First-principles data

Ag5AuIn2 (C222) (-0.8% uniaxial strain along [010]) was studied in PBEsol, where its V/N equals 17.7 Å³ per atom.
SnZr₂HfO₈ (C222, orthorhombic) was studied in r2SCAN, where its V/N equals 14.1 Å³ per atom.
When NiAsSe (P213) is measured, the volume is 16.66 Å³/atom (diffraction). NiAsSe (Immm, orthorhombic) was studied in PET-OMat-S (machine-learned potential) (remark: doubtful: it relaxed to a cell whose proportions differ from the given one's by over 8%), where its V/N equals 19.9 Å³ per atom.
In experiments on unstrained Ag (P63/mmc), the volume is 18.04 Å³/atom (diffraction). 4H-Ag (P63/mmc) (+0.75% uniaxial strain along [1-100]) was studied in MACE-MPA-0 (machine-learned potential), where its V/N equals 18.1 Å³ per atom.
In the lab, FeCo (Pm-3m) at ambient pressure shows a volume of 11.66 Å³/atom (diffraction). Within PET-OMat-S (machine-learned potential), FeCo (Cmmm, orthorhombic) (under an applied pressure of 8 GPa) is found to have a V/N of 10.9 Å³ per atom.
BiInAu₃ (P2/m, monoclinic) ((001) biaxial strain, ε = -1%) was studied in SevenNet-l3i5 (machine-learned potential), where its V/N equals 23.8 Å³ per atom.
ScInN2 (R-3m) was studied in PET-OMat-S+D3(BJ) (machine-learned potential), where its V/N equals 12.0 Å³ per atom.
Within PBEsol, MoTiSr₂O₆ (I4/m, tetragonal) ((110) biaxial strain, ε = +2%) is found to have a V/N of 12.4 Å³ per atom.
Within LDA, NbAlC₂ (P6₃mc, hexagonal) is found to have a V/N of 12.5 Å³ per atom.
Experiment gives Fe3O4 (Fd-3m) a volume of 10.57 Å³/atom (diffraction). magnetite (iron(II,III) oxide) was studied in PBE (remark: not the ground state), where its V/N equals 11.0 Å³ per atom.
Ti₂LaLiO₆ (I4̄2m, tetragonal) (under an applied pressure of 9 GPa) was studied in PBEsol, where its V/N equals 10.6 Å³ per atom.
Within PBE+U, MnGaCsO₄ (Imm2, orthorhombic) is found to have a V/N of 19.3 Å³ per atom.
Within GFN1-xTB (tight binding), Al4PSbAs2 (I-4) is found to have a V/N of 22.3 Å³ per atom.
Within MACE-MPA-0 (machine-learned potential), Ca4SbAs (I4mm) is found to have a V/N of 29.9 Å³ per atom.
Within MACE-MPA-0 (machine-learned potential), HfZnCu₂Se₄ (I4̄, tetragonal) (-1% axial strain in the [001] direction) is found to have a V/N of 23.6 Å³ per atom.
Within GFN1-xTB (tight binding), ordered Ga₀.₂₅Al₀.₇₅P₀.₇₅As₀.₂₅ (Cm, monoclinic) ((001) biaxial strain, ε = +1%) is found to have a V/N of 21.9 Å³ per atom.